{"formula": "monoclinic NaB3O5 (sodium triborate)", "sg": "P21/c", "experiment": "volume 11.12 Å³/atom (diffraction)", "xc": "LDA", "cell volume per atom [Å^3/atom]": 11}
{"formula": "trirutile cobalt antimonate", "experiment": "volume 11.14 Å³/atom (diffraction)", "xc": "B3LYP", "cell volume per atom [Å^3/atom]": 12}
{"formula": "cubic EuB6 (europium hexaboride)", "sg": "Pm-3m", "experiment": "volume 10.51 Å³/atom (diffraction)", "xc": "revPBE+D3", "cell volume per atom [Å^3/atom]": 10}
{"formula": "Heusler Ni2VGa", "experiment": "volume 12.23 Å³/atom (diffraction)", "xc": "BLYP", "cell volume per atom [Å^3/atom]": 13}
{"formula": "AsI3", "sg": "R-3", "experiment": "volume 40.19 Å³/atom (diffraction)", "xc": "r2SCANh", "cell volume per atom [Å^3/atom]": 44}
{"formula": "CoGa3", "sg": "P42/mnm", "experiment": "volume 15.60 Å³/atom (diffraction)", "xc": "OFR2", "cell volume per atom [Å^3/atom]": 15}
{"formula": "CaC2-type LuC2", "sg": "I4/mmm", "xc": "LDA", "cell volume per atom [Å^3/atom]": 12}
{"formula": "beta-cadmium tellurite", "sg": "Pnma", "experiment": "volume 14.95 Å³/atom (293 K, diffraction)", "xc": "r2SCAN+D4", "cell volume per atom [Å^3/atom]": 15}
{"formula": "monoclinic Ba2B6O9(OH)4", "sg": "P21", "experiment": "volume 9.86 Å³/atom (296 K, diffraction)", "xc": "HSE", "cell volume per atom [Å^3/atom]": 10}
{"formula": "TmFeO3", "sg": "Pnma", "experiment": "volume 11.10 Å³/atom (diffraction)", "xc": "RPBE", "cell volume per atom [Å^3/atom]": 11}
{"formula": "AgAsSe2", "sg": "R-3m", "experiment": "volume 22.54 Å³/atom (diffraction)", "xc": "BEEF-vdW", "cell volume per atom [Å^3/atom]": 23}
{"formula": "monoclinic TaCl4 (tantalum tetrachloride)", "sg": "C2/m", "experiment": "volume 24.57 Å³/atom (diffraction)", "xc": "r2SCAN+rVV10", "cell volume per atom [Å^3/atom]": 24}
{"formula": "cubic Dy2O3 (dysprosium oxide)", "sg": "Ia-3", "experiment": "volume 15.01 Å³/atom (diffraction)", "xc": "GGA-PBE", "cell volume per atom [Å^3/atom]": 15}
{"formula": "pyrite-type nickel diselenide", "experiment": "volume 17.67 Å³/atom (diffraction)", "xc": "PBE+D3", "remark": "D3 may have made this false", "cell volume per atom [Å^3/atom]": 17}
{"formula": "Heusler Ru2TiSi", "xc": "r2SCAN+D3", "cell volume per atom [Å^3/atom]": 13}
{"formula": "Tm2ZnS4", "sg": "Pnma", "experiment": "volume 23.21 Å³/atom (diffraction)", "xc": "r²SCAN", "cell volume per atom [Å^3/atom]": 23}
{"formula": "pyrochlore silver antimonate", "experiment": "volume 13.44 Å³/atom (298 K, diffraction)", "xc": "PBE0", "cell volume per atom [Å^3/atom]": 14}
{"formula": "orthorhombic CsSmGeSe4", "sg": "P212121", "experiment": "volume 31.04 Å³/atom (298 K, diffraction)", "xc": "r²SCAN", "cell volume per atom [Å^3/atom]": 32}
{"formula": "cubic GaV4S8", "experiment": "volume 17.34 Å³/atom (diffraction)", "xc": "PBE+D3", "cell volume per atom [Å^3/atom]": 17}
{"formula": "orthorhombic Ni3B (trinickel boride)", "sg": "Pnma", "experiment": "volume 9.48 Å³/atom (293 K, diffraction)", "xc": "MS2", "cell volume per atom [Å^3/atom]": 9}
{"formula": "L21-Ni2TiAl", "xc": "vdW-DF2", "cell volume per atom [Å^3/atom]": 13}
{"formula": "orthorhombic KV2O4(IO3)3", "sg": "Ima2", "experiment": "volume 15.30 Å³/atom (293 K, diffraction)", "xc": "r²SCAN", "cell volume per atom [Å^3/atom]": 15}
{"formula": "tetragonal CaC2 (calcium carbide)", "sg": "I4/mmm", "experiment": "CaC2 (P-1): volume 16.32 Å³/atom (diffraction)", "xc": "r²SCAN", "cell volume per atom [Å^3/atom]": 16}
{"formula": "geikielite (magnesium titanate)", "sg": "R-3", "experiment": "volume 10.25 Å³/atom (diffraction)", "xc": "SCAN", "cell volume per atom [Å^3/atom]": 10}